LiAlO2 (R-3m): calculated and measured properties

Lattice constant c: calculated: DFT (LDA) 16.27 Å | expt.: 14.216 Å (powder, X-ray diffraction); 14.18 Å (α); 14.214 Å (α, NaHF2 type)
Lattice constant a: calculated: DFT (LDA) 2.848 Å | expt.: 2.799 Å (α); 2.801 Å (α, NaHF2 type)
Density: calculated: DFT (LDA) 2.875 g/cm³ | expt.: 3.4 g/cm³ (α, theoretical density)